Within optB88-vdW, Co4PtNi (space group Pmm2, orthorhombic) is found to have a density of electronic states g(E) within roughly 0.2 eV on either side of the Fermi level of 1.093 states/eV per atom, an electron spin polarization in an energy window around EF of -66.06 % and a maximum spin magnetic moment on a single atom of 1.676 Bohr magnetons.
Within PBEsol, TiMoIr2Co4 (space group Amm2, orthorhombic) is found to have a density of electronic states g(E) within roughly 0.2 eV on either side of the Fermi level of 0.793 states/eV per atom, a polycrystalline shear modulus in the Voigt-Reuss-Hill approximation of 153.2 GPa, a VRH-averaged elastic modulus E of 390.9 GPa, a Hill-averaged Poisson ratio of 0.276, a polycrystalline longitudinal sound velocity of 6.179 km/s and a transverse elastic wave velocity in the polycrystal of 3.437 km/s.
Within PBEsol, cubic perovskite strontium ferrate(IV) (↑↑↓) is found to have an average distance from each atom to its closest neighbor of 2.055 Å.
Within HSE06, Ba2ZnS3 (space group Pnma) is found to have an electron band mass of 0.55 m0.
Within r²SCAN-L, Mo (space group Im-3m) (-0.75% biaxial strain in the (111) plane) is found to have a density of electronic states g(E) within roughly 0.2 eV on either side of the Fermi level of 0.616 states/eV per atom, a Fermi-surface average of vF of 7.884 10⁵ m/s, a total energy per atom referenced to zero strain of 2.514 meV/atom and an average in-plane stress (tensile positive) of -3.285 GPa.
ordered ScAl0.5In0.5Se3 (space group Cm, monoclinic) was studied in LDA (remark: doubtful: it includes the strain energy of another functional's geometry), where its ΔEf equals -1.18 eV atom⁻¹.
InSc3N4 (space group R3m) was studied in r²SCAN, where its elastic constant C33 equals 241.5 GPa, its elastic constant C44 equals 40.61 GPa, its Hill-averaged Poisson ratio equals 0.350, its polycrystalline longitudinal sound velocity equals 7.027 km/s, its transverse elastic wave velocity in the polycrystal equals 3.374 km/s and its θD from elastic constants equals 459.8 K.
Within HSE06+D3, C4H12Ag2N4O8Pt (space group P2_1/c, monoclinic) (under 1.5 GPa) is found to have a volume of 9.8 A^3/atom. When C4H12Ag2N4O8Pt (P21/c) at ambient pressure is measured, the volume is 10.39 Å³/atom (120 K, diffraction).
Within PBEsol, Rh5Fe (space group P4/mmm, tetragonal) is found to have a transverse elastic wave velocity in the polycrystal of 3.601 km/s and a θD from elastic constants of 504.3 K.
Within r²SCAN, CaSc2CSn (space group P4/mmm) is found to have a ρ of 4.232 g cm⁻³, an average distance from each atom to its closest neighbor of 2.510 Å, an a of 4.583 Å, a unit cell dimension c of 4.871 Å and a ⟨dNN⟩ (Ca site, 2-fold coordination) of 2.436 Å.
Ti2Co3Ni2Al3 (space group P4mm) (on the lattice of Ti2Ru3Ni2Al3) was studied in r²SCAN, where its computed electronic band gap equals 0.00 eV.
Sn3Pb (space group I-42d, tetragonal) was studied in MACE-MPA-0 (machine-learned potential), where its ΔEf equals 0.05 eV atom⁻¹.
ordered Ba0.5Sr0.5Bi2O6 (space group C2/m, monoclinic) ((001) in-plane biaxial strain of +1.6%, no out-of-plane cell relaxation) was studied in mBJ (remark: doubtful), where its direction-averaged hole mass mh (harmonic mean) equals 6.707 m0.
Within PBEsol, Sc5AlGaN7 (space group R3m, rhombohedral) (-0.5% (0001) biaxial strain) is found to have a total energy per atom referenced to zero strain of 0.933 meV/atom and an average in-plane stress (tensile positive) of -2.627 GPa.
Ti2Cu3 (space group P4/nmm, tetragonal) ((001) in-plane biaxial strain of +3.6%, no out-of-plane cell relaxation) was studied in PBEsol+DMFT, where its maximum long-time d-shell magnetic moment in the paramagnetic phase equals 0.374 Bohr magnetons, its highest instantaneous on-site magnetic moment of the d electrons equals 1.707 Bohr magnetons and its mass enhancement factor equals 1.409.
Within BLYP, CrFe3 (space group P-6m2, hexagonal) (remark: without LO-TO splitting) is found to have a highest Γ-point phonon frequency of 313 cm⁻¹.